Computed values

SbAsSe₃ (Pnma), substitutional germanium on the antimony site; the study of a defect in HSE06 (with r2SCAN+rVV10's lattice and size correction); HSE06 donor ionization energy: 0.77 eV; defect acceptor charge transition level (CTL) relative to EV from the HSE06 hybrid functional: 0.23 eV; deepest defect transition level measured from the nearer of the VBM and CBM (HSE06): 0.23 eV
MoF₃ (molybdenum fluoride) (R3̄c); r2SCAN+rVV10; average volume per atom: 13 Å3/atom [experiment: volume 14.10 Å³/atom (diffraction)]
AgCr3O8 (C2/m), (001) surface, atoms: as cut; r2SCAN+rVV10; semilocal ionisation potential IP = E_vac − EV: 5.35 eV; electron affinity χ from a semilocal functional: 4.15 eV
ScZr₅N₆ (scandium zirconium nitride) (C2/m), (131) slab; the study of adsorption in HSE06 (starting from r2SCAN's structures); O adsorption energy (HSE06): -0.898 eV
NiAs-type AlP (P63/mmc), interstitial B; r2SCAN; binding energy (BE) of one additional B atom: -1.02 eV; relaxation volume of one B interstitial: 14.6 Å3; change in total magnetic moment of the cell on adding one B atom: 0.00 μ_B
La27Pt17Sn (P1), (11-1) surface; r2SCAN; E_surf: 0.8 J m-2
CuHgSe₂ (copper mercury selenide) (I4̄2d), neutral copper vacancy; r2SCAN; M_tot(with vacancy) − M_tot(pristine): 0.00 μ_B
Zr₃Fe₂Si₃ (zirconium iron silicide) (Cmcm); r2SCAN; average volume per atom: 16 Å3/atom
NdNiRu intermetallic (Imma), (001) slab; r2SCAN; E_surf: 1.6 J m-2
CsUBr₆ (cesium uranium bromide) (R3̄); r2SCAN+rVV10; bulk modulus: 13 GPa
beta-Co; r2SCAN+rVV10; Wulff shape elongation: 1; degree of flatness of the equilibrium particle shape: 1; relative area of the most exposed facet family in the Wulff construction: 44 %; mean surface energy of the equilibrium morphology: 2.855 J m-2; 5 nm particle formation energy: 0.241 eV per atom; sphericity (Wulff construction): 0.95 [experiment: mean surface energy 2.282 J/m² (high temperature, near melting point)]
GaLa₃OS₅ (Pnma); r2SCAN; enthalpy of formation: -2.4 eV per atom